Calculated properties

With DD-r2SCANH, we obtain for P substituting for S (site 2 of 5) in MgCd4S5 (Cm) (1 in 15) (remark: doubtful) a computed widest gap near the Fermi level of 1.708 eV and a net spin moment of the cell of 1 μB. Calculations on ilmenite-type MgGeO3 (R-3) with HISS yield a computed widest gap near the Fermi level of 7.430 eV and a computed gap between filled and empty levels of 7.430 eV. Experimentally, MgGeO3 (Pbca) has an optical gap of 5.68 eV (polycrystal, 295 K, diffuse reflectance). With PBE0, we obtain for ordered Sr0.75Ca0.25O (Cmmm, #65) a computed widest gap near the Fermi level of 5.552 eV and a computed gap between filled and empty levels of 5.552 eV. With HSEsol, we obtain for a neutral native Ge interstitial (Ge_i) in RbGeVCl6 (P312, #149) (27 atoms/cell) a computed widest gap near the Fermi level of 2.384 eV, a computed gap between filled and empty levels of 0.286 eV, a net spin moment of the cell of 8 μB and a largest spin moment on one atom of 2.504 μB. With LC-ωPBE, we obtain for ordered Zr0.5Ti0.5Ge2O6 (C2, #5) a computed widest gap near the Fermi level of 10.98 eV and a computed gap between filled and empty levels of 10.98 eV. With HSE06, we obtain for a Zn-on-Ga substitution (ZnGa) (site 4 of 4) in ordered Sc0.125Ga0.5Al0.375N (Cm, #8) (on 1 of 8 sublattice sites) (remark: doubtful) a computed widest gap near the Fermi level of 3.065 eV, a net spin moment of the cell of 0.500 μB and a largest spin moment on one atom of 0.159 μB. Calculations on a neutral vacancy on the In sublattice (VIn) (site 3 of 6) in In6AlP2As5 (Cm, #8) (42 atoms/cell) with r²SCAN yield a computed widest gap near the Fermi level of 0.211 eV and a computed gap between filled and empty levels of 0.000 eV. With RS-DDH, we obtain for a neutral As vacancy in AgGeAsO5 (C2/c) (32-atom cell) (remark: doubtful) a computed widest gap near the Fermi level of 1.961 eV. Calculations on Y substituting for Sr (6-fold site) in Sr2MoO5 (C2/m) (1 in 8) with r²SCAN yield a computed widest gap near the Fermi level of 1.908 eV and a computed gap between filled and empty levels of 0.724 eV. With r²SCAN, we obtain for S substituting for O (2-fold site) in K2H6CoP2O8 (C2/m) (1 in 16) a computed widest gap near the Fermi level of 1.810 eV and a computed gap between filled and empty levels of 1.810 eV. With HSE12, we obtain for a Cs-on-K substitution (CsK) in K2RuF2Cl4 (C2/m, #12) (on 1 of 8 sublattice sites) (remark: doubtful) a computed widest gap near the Fermi level of 2.861 eV. With HISS, we obtain for a neutral vacancy on the Ga sublattice (VGa) in ordered Sc0.4Ga0.2Al0.4N (Imm2, #44) (50 atoms/cell) (remark: doubtful) a computed widest gap near the Fermi level of 1.284 eV. Calculations on α-quartz SiO2 (P3121, #152) with r2SCAN+D4 yield a computed widest gap near the Fermi level of 6.465 eV and a computed gap between filled and empty levels of 6.465 eV. Measurements on SiO2 (P3121) find a band gap of 9.0 eV (quartz, approximate). Calculations on ordered W0.25Mo0.75Se1.75Te0.25 (P3m1, #156) with r2SCAN+D3(BJ) yield a computed widest gap near the Fermi level of 0.602 eV and a computed gap between filled and empty levels of 0.602 eV. Calculations on S substituting for O (site 4 of 4) in SrCaTi2O6 (Pmc21) (1 in 24) with HSE06 yield a computed widest gap near the Fermi level of 3.586 eV and a computed gap between filled and empty levels of 3.586 eV. With PBEsol, we obtain for a Rh-on-Ge substitution (RhGe) (site 2 of 2) in GeS2 (Fdd2, #43) (on 1 of 12 sublattice sites) a computed widest gap near the Fermi level of 0.657 eV and a computed gap between filled and empty levels of 0.253 eV. In experiments on undoped GeS2 (amorphous), the optical gap is 3.07 eV.